Simulation summary

When CdHgZn2S4 (P3m1) (-1% isotropic strain within the (0001) plane) is calculated with HSE06@PBE, the calculated band gap is 1.6 eV.
When SrGe6N8 (Imm2) (keeping the SrSi6N8 lattice) is calculated with HSE06@PBE, the calculated smallest direct gap is 4.388 eV.
We ran MACE-MPA-0 (machine-learned potential) on Sc2GaN3 (P-3m1) and found that its volume is 11 Å³/atom.
We ran PBE+U on MnCoSiO4 (Pnma) and found that its net moment is 0.0 μB/atom.
When Sr3SSe2 (P-6m2) is calculated with PET-OMat-S+D3(BJ) (machine-learned potential), the lowest optical phonon at the zone centre (negative if imaginary) is 37.25 cm⁻¹.
When MgZnO2 (C2/m) (ε_[010] = +1%, uniaxial) is calculated with PBE0, the calculated band gap is 4.5 eV. Measurements on MgZnO2 (alloy, P63mc) find a band gap of 4.5 eV (film).
When MnFePdNi9 (P4mm) is calculated with PET-OMat-S (machine-learned potential), the elastic constant C44 is 120.5 GPa, the Poisson's ratio (Hill average) is 0.293, the longitudinal speed of sound in a polycrystal is 5.738 km/s, the transverse speed of sound in a polycrystal is 3.105 km/s and the elastic Debye temperature is 457.9 K.
We ran GFN1-xTB (tight binding) on Sn3Si4Ge7 (R3m) (R3m configuration, 29% heteroatomic pairs) and found that its shear modulus (Hill average) is 28.41 GPa, its Young's modulus (Hill average) is 74.59 GPa, its elastic constant C11 is 105.8 GPa, its elastic constant C12 is 47.23 GPa, its elastic constant C13 is 42.43 GPa and its elastic constant C33 is 122.9 GPa.
When Ruddlesden-Popper Sr2ZrO4 (-3% isotropic strain within the (001) plane) is calculated with DFT (PBEsol), the hole mass (harmonic mean over directions) is 1.420 m_e, the energy relative to the unstrained cell is 25.61 meV/atom and the mean in-plane stress, positive in tension is -9.430 GPa.
When BaMn3O4 (R-3c) is calculated with PBE+U, the lattice constant a is 8.677 Å and the lattice constant c is 10.99 Å.
We ran CHGNet 0.3.0 (machine-learned potential) on Ag2TiMoO6 (P4/mmm) (remark: without LO-TO splitting) and found that its top optical phonon is 734 cm-1.
We ran DFT (PBE) on NaLiS2 (P63/mmc) (uniaxially strained by +1.6% along [1-100], zero transverse strain) and found that its calculated band gap is 0.9 eV.
We ran DFT (PBE) on Mg2ZnO3 (P-3m1) (-2.4% isotropic strain within the (0001) plane) and found that its calculated smallest direct gap is 3.410 eV.
We ran DFT (PBEsol) on cuprite-type Ag2O (ε_[110] = +1.5%, uniaxial) and found that its lowest optical phonon at the zone centre (negative if imaginary) is 41.13 cm⁻¹.
When HfNiGeSi (Pmn21) is calculated with WC, the density of states within about 0.2 eV of the Fermi level is 0.317 states/eV per atom.
When Ga5AlP3As3 (Pmm2) (+2% uniaxial strain along [001]) is calculated with DFT (PBE), the calculated smallest direct gap is 1.188 eV.
When HfZrTi2Ge4Si4 (C222) (-0.75% uniaxial strain along [010]) is calculated with DFT (r2SCAN), the volume is 16 Å³/atom.
When LiInO2 (I41/amd) (+1.5% isotropic strain within the (001) plane) is calculated with HSE06@PBE, the calculated band gap is 3.3 eV. Experimentally, LiInO2 (I41/amd) has an optical gap of 4.0 eV (from a Tauc plot, at an unstated temperature, by diffuse reflectance, on a powder).
We ran DFT-LDA on Nb2AsP (Imm2) (-0.75% isotropic strain within the (001) plane) and found that its longest distance from P to its first shell of neighbours is 2.520 Å and its strain normal to the (001) plane is 0.754 %.
When CSi3 (P3m1) is calculated with GFN1-xTB (tight binding) (remark: without LO-TO splitting), the top optical phonon is 631 cm-1.
When InB5N6 (Amm2) is calculated with HSE06@PBE, the calculated band gap is 1.7 eV.
We ran revPBE on Ti4ZnPbC2 (P-6m2) and found that its calculated band gap is 0.0 eV.
We ran PET-MAD-S 1.6 (machine-learned potential) on SrAgSi3 (I4mm) and found that its lowest optical phonon at the zone centre (negative if imaginary) is 94.39 cm⁻¹.
We ran DFT (PBEsol) on HfPN3 (Amm2) and found that its shear modulus (Hill average) is 65.11 GPa, its Young's modulus (Hill average) is 173.9 GPa, its Poisson's ratio (Hill average) is 0.335, its longitudinal speed of sound in a polycrystal is 6.705 km/s and its transverse speed of sound in a polycrystal is 3.338 km/s.
When SnGeSe2 (R-3m) (-2.4% isotropic strain within the (0001) plane) is calculated with DFT-LDA, the energy relative to the unstrained cell is 8.775 meV/atom and the mean in-plane stress, positive in tension is -2.527 GPa.
When Rb3LiO2 (Pn-3m) is calculated with DFT-LDA, the calculated band gap is 1.0 eV.
When Hf2ZrNbS8 (P-3m1) is calculated with DFT (r2SCAN) (remark: doubtful: it includes the strain energy of another functional's geometry), the energy of formation is -1.6 eV/atom.
When Nb2CO (P-6m2) is calculated with BLYP, the density of states within about 0.2 eV of the Fermi level is 0.133 states/eV per atom.
When HfSiC2 (R3m) is calculated with PET-OMat-S (machine-learned potential), the lowest optical phonon at the zone centre (negative if imaginary) is 128.0 cm⁻¹.
We ran DFT (PBE) on TiRh3 (Pm-3m) and found that its energy of formation is -0.6 eV/atom.
We ran PET-OMat-S+D3(BJ) (machine-learned potential) on BiSb3Se3Te3 (R3m) and found that its lowest optical phonon at the zone centre (negative if imaginary) is 20.59 cm⁻¹.
We ran PET-MAD-S 1.6 (machine-learned potential) on SnGe3 (P63mc) and found that its energy of formation is 0.1 eV/atom.